Computed values

We ran DFT-LDA on a sheet of SnBr2 and found that its ionisation energy is 6.52 eV. When B1 lead selenide is calculated with DFT (PBEsol) (remark: without LO-TO splitting), the highest Γ-point phonon frequency is 53 cm^-1. Experimentally, it has a zone-centre TO phonon of 5.4 meV, or 43.6 cm⁻¹ (far-infrared reflection). When tetragonal MnFe₂Ni₂ in #107 (uniaxial [001] strain of +2%, laterally clamped) is calculated with DFT (PBE), the calculated energy gap is 0.00 eV. We ran DFT (PBE) on orthorhombic CuGeO₂ in #36 (biaxial ε_∥ = -1%, (001) plane) and found that its N(E) within ~0.2 eV of E_F is 0.321 states/eV per atom, its elastic strain energy is 1.843 meV atom⁻¹ and its average in-plane stress (tensile positive) is -2.298 GPa. When antiferrodistortive STO (+1.5% biaxial strain in (001), no Poisson relaxation) is calculated with PET-OMat-S (machine-learned potential), the minimum optical phonon frequency ω_min at the Γ point (imaginary modes negative) is -203.2 cm^-1. We ran HSE06@PBE on orthorhombic K₄ZnP₂ in #20 (biaxial ε_∥ = +4.5%, (001) plane) and found that its calculated energy gap is 1.59 eV. When zinc-blende gallium nitride in #216 (+1.5% uniaxial strain parallel to [111]) is calculated with r2SCAN+D3(BJ), the atomic volume is 11.7 Å3/atom. In the lab, unstrained GaN (P63mc) shows a volume of 11.52 Å³/atom (diffraction). We ran DFT (PBEsol) on a sheet of SnSeTe and found that its N(E) within ~0.2 eV of E_F is 0.627 states/eV per atom.